BiSbTe3 [P2/m]; r²SCAN+rVV10; r2SCAN-BTE κl ∥ a at room temperature: 1.87 W/m·K; b-axis lattice thermal conductivity at room temperature from the Boltzmann transport equation with r2SCAN: 1.76 W/m·K; κL along c at room temperature (r2SCAN-BTE): 0.59 W/m·K; phonon mean free path at which the normalized cumulative κL reaches 0.5 (BTE with r2SCAN, T = 300 K): 30.7 nm; κL (avg., isotopically pure, 300 K, r2SCAN-BTE): 1.39 W/m·K; r2SCAN BTE 4ph share of heat-carrying phonon scattering at room temperature: 7.7 %; vs expt.: BiSbTe3 (R-3m): thermal conductivity = 0.6 W/(m K) (single crystal, in the basal plane, 298 K, lattice part, p-type), thermal conductivity = 1 W/(m K) (lattice part, p-type)
zinc indium selenide [P-3m1]; r²SCAN+rVV10; r2SCAN-BTE κl ∥ a at room temperature: 4.90 W/m·K; b-axis lattice thermal conductivity at room temperature from the Boltzmann transport equation with r2SCAN: 4.90 W/m·K; κL along c at room temperature (r2SCAN-BTE): 0.71 W/m·K; phonon mean free path at which the normalized cumulative κL reaches 0.5 (BTE with r2SCAN, T = 300 K): 32.9 nm; κL (avg., isotopically pure, 300 K, r2SCAN-BTE): 3.56 W/m·K; r2SCAN BTE 4ph share of heat-carrying phonon scattering at room temperature: 10.9 %
ZrSi2O6 [C2/c]; DFT-r2SCAN; r2SCAN-BTE κl ∥ a at room temperature: 8.07 W/m·K; b-axis lattice thermal conductivity at room temperature from the Boltzmann transport equation with r2SCAN: 8.11 W/m·K; κL along c at room temperature (r2SCAN-BTE): 12.19 W/m·K; phonon mean free path at which the normalized cumulative κL reaches 0.5 (BTE with r2SCAN, T = 300 K): 41.1 nm; κL (avg., isotopically pure, 300 K, r2SCAN-BTE): 9.31 W/m·K; r2SCAN BTE 4ph share of heat-carrying phonon scattering at room temperature: 14.0 %
Ag2FeSnSe4 [I-42m]; DFT-r2SCAN (remark: without scattering by spins); r2SCAN-BTE κl ∥ a at room temperature: 1.19 W/m·K; b-axis lattice thermal conductivity at room temperature from the Boltzmann transport equation with r2SCAN: 1.19 W/m·K; κL along c at room temperature (r2SCAN-BTE): 0.96 W/m·K; κL (avg., isotopically pure, 300 K, r2SCAN-BTE): 1.11 W/m·K; phonon thermal conductivity κph in the direction where it is highest, from the Boltzmann equation with r2SCAN at room temperature: 1.19 W/m·K
B3 beryllium selenide; r²SCAN+rVV10; r2SCAN-BTE κl ∥ a at room temperature: 105.47 W/m·K; b-axis lattice thermal conductivity at room temperature from the Boltzmann transport equation with r2SCAN: 105.47 W/m·K; κL along c at room temperature (r2SCAN-BTE): 105.47 W/m·K; phonon mean free path at which the normalized cumulative κL reaches 0.5 (BTE with r2SCAN, T = 300 K): 132.1 nm; κL (avg., isotopically pure, 300 K, r2SCAN-BTE): 258.56 W/m·K; r2SCAN BTE 4ph share of heat-carrying phonon scattering at room temperature: 7.9 %
Na3InO3 [P-1]; DFT-r2SCAN; r2SCAN-BTE κl ∥ a at room temperature: 2.19 W/m·K; b-axis lattice thermal conductivity at room temperature from the Boltzmann transport equation with r2SCAN: 3.15 W/m·K; κL along c at room temperature (r2SCAN-BTE): 2.30 W/m·K; phonon mean free path at which the normalized cumulative κL reaches 0.5 (BTE with r2SCAN, T = 300 K): 24.8 nm; κL (avg., isotopically pure, 300 K, r2SCAN-BTE): 2.60 W/m·K; r2SCAN BTE 4ph share of heat-carrying phonon scattering at room temperature: 13.1 %
Y2ScN3 [P-3m1]; DFT-r2SCAN; r2SCAN-BTE κl ∥ a at room temperature: 12.10 W/m·K; b-axis lattice thermal conductivity at room temperature from the Boltzmann transport equation with r2SCAN: 12.10 W/m·K; κL along c at room temperature (r2SCAN-BTE): 11.20 W/m·K; phonon mean free path at which the normalized cumulative κL reaches 0.5 (BTE with r2SCAN, T = 300 K): 19.8 nm; κL (avg., isotopically pure, 300 K, r2SCAN-BTE): 11.81 W/m·K; r2SCAN BTE 4ph share of heat-carrying phonon scattering at room temperature: 9.0 %
chalcopyrite-type zinc tin phosphide; DFT-r2SCAN; r2SCAN-BTE κl ∥ a at room temperature: 37.75 W/m·K; b-axis lattice thermal conductivity at room temperature from the Boltzmann transport equation with r2SCAN: 37.75 W/m·K; κL along c at room temperature (r2SCAN-BTE): 38.78 W/m·K; phonon mean free path at which the normalized cumulative κL reaches 0.5 (BTE with r2SCAN, T = 300 K): 406.8 nm; κL (avg., isotopically pure, 300 K, r2SCAN-BTE): 43.48 W/m·K; r2SCAN BTE 4ph share of heat-carrying phonon scattering at room temperature: 14.7 %; vs expt.: thermal conductivity = 4.2 W/(m K) (polycrystal, 300 K, flash thermal diffusivity)
ordered Ga0.5Al0.5P [P-4m2]; r²SCAN+rVV10; r2SCAN-BTE κl ∥ a at room temperature: 58.17 W/m·K; b-axis lattice thermal conductivity at room temperature from the Boltzmann transport equation with r2SCAN: 58.17 W/m·K; κL along c at room temperature (r2SCAN-BTE): 44.71 W/m·K; phonon mean free path at which the normalized cumulative κL reaches 0.5 (BTE with r2SCAN, T = 300 K): 437.2 nm; κL (avg., isotopically pure, 300 K, r2SCAN-BTE): 55.18 W/m·K; 4ph share of heat-carrying phonon scattering at room temperature in vdW-corrected r2SCAN: 6.03 %
Ca2Al2O5 [Ima2]; DFT-r2SCAN; r2SCAN-BTE κl ∥ a at room temperature: 4.64 W/m·K; b-axis lattice thermal conductivity at room temperature from the Boltzmann transport equation with r2SCAN: 5.50 W/m·K; κL along c at room temperature (r2SCAN-BTE): 6.24 W/m·K; phonon mean free path at which the normalized cumulative κL reaches 0.5 (BTE with r2SCAN, T = 300 K): 31.7 nm; κL (avg., isotopically pure, 300 K, r2SCAN-BTE): 5.47 W/m·K; r2SCAN BTE 4ph share of heat-carrying phonon scattering at room temperature: 10.9 %
AgZn2AlTe4 [I-42m]; r²SCAN+rVV10; r2SCAN-BTE κl ∥ a at room temperature: 4.67 W/m·K; b-axis lattice thermal conductivity at room temperature from the Boltzmann transport equation with r2SCAN: 4.67 W/m·K; κL along c at room temperature (r2SCAN-BTE): 4.08 W/m·K; phonon mean free path at which the normalized cumulative κL reaches 0.5 (BTE with r2SCAN, T = 300 K): 139.6 nm; κL (avg., isotopically pure, 300 K, r2SCAN-BTE): 4.53 W/m·K; r2SCAN BTE 4ph share of heat-carrying phonon scattering at room temperature: 22.0 %
Ta2Pd3Se8 [Pbam]; DFT-r2SCAN; r2SCAN-BTE κl ∥ a at room temperature: 2.71 W/m·K; b-axis lattice thermal conductivity at room temperature from the Boltzmann transport equation with r2SCAN: 1.73 W/m·K; κL along c at room temperature (r2SCAN-BTE): 20.13 W/m·K; phonon mean free path at which the normalized cumulative κL reaches 0.5 (BTE with r2SCAN, T = 300 K): 85.9 nm; κL (avg., isotopically pure, 300 K, r2SCAN-BTE): 8.47 W/m·K; r2SCAN BTE 4ph share of heat-carrying phonon scattering at room temperature: 7.0 %
Pb3SnO8 [Immm]; DFT-r2SCAN (remark: without scattering by electrons); r2SCAN-BTE κl ∥ a at room temperature: 15.44 W/m·K; b-axis lattice thermal conductivity at room temperature from the Boltzmann transport equation with r2SCAN: 12.81 W/m·K; κL along c at room temperature (r2SCAN-BTE): 11.38 W/m·K; κL (avg., isotopically pure, 300 K, r2SCAN-BTE): 13.28 W/m·K; phonon thermal conductivity κph in the direction where it is highest, from the Boltzmann equation with r2SCAN at room temperature: 15.44 W/m·K
beta-hafnium molybdate [C2/c]; r²SCAN+rVV10; r2SCAN-BTE κl ∥ a at room temperature: 2.59 W/m·K; b-axis lattice thermal conductivity at room temperature from the Boltzmann transport equation with r2SCAN: 2.02 W/m·K; κL along c at room temperature (r2SCAN-BTE): 2.73 W/m·K; phonon mean free path at which the normalized cumulative κL reaches 0.5 (BTE with r2SCAN, T = 300 K): 13.3 nm; κL (avg., isotopically pure, 300 K, r2SCAN-BTE): 2.57 W/m·K; r2SCAN BTE 4ph share of heat-carrying phonon scattering at room temperature: 18.7 %
chalcopyrite AgGaSe2 [I-42d]; DFT-r2SCAN; r2SCAN-BTE κl ∥ a at room temperature: 0.87 W/m·K; b-axis lattice thermal conductivity at room temperature from the Boltzmann transport equation with r2SCAN: 0.87 W/m·K; κL along c at room temperature (r2SCAN-BTE): 0.77 W/m·K; phonon mean free path at which the normalized cumulative κL reaches 0.5 (BTE with r2SCAN, T = 300 K): 8.8 nm; κL (avg., isotopically pure, 300 K, r2SCAN-BTE): 0.84 W/m·K; r2SCAN BTE 4ph share of heat-carrying phonon scattering at room temperature: 34.2 %; vs expt.: thermal conductivity = 1.1 W/(m K) (single crystal, in the basal plane), thermal conductivity = 1 W/(m K) (single crystal, along c)
Bi4In2S9 [P-3c1]; r²SCAN+rVV10; r2SCAN-BTE κl ∥ a at room temperature: 1.22 W/m·K; b-axis lattice thermal conductivity at room temperature from the Boltzmann transport equation with r2SCAN: 1.22 W/m·K; κL along c at room temperature (r2SCAN-BTE): 1.44 W/m·K; phonon mean free path at which the normalized cumulative κL reaches 0.5 (BTE with r2SCAN, T = 300 K): 25.7 nm; κL (avg., isotopically pure, 300 K, r2SCAN-BTE): 1.30 W/m·K; r2SCAN BTE 4ph share of heat-carrying phonon scattering at room temperature: 8.8 %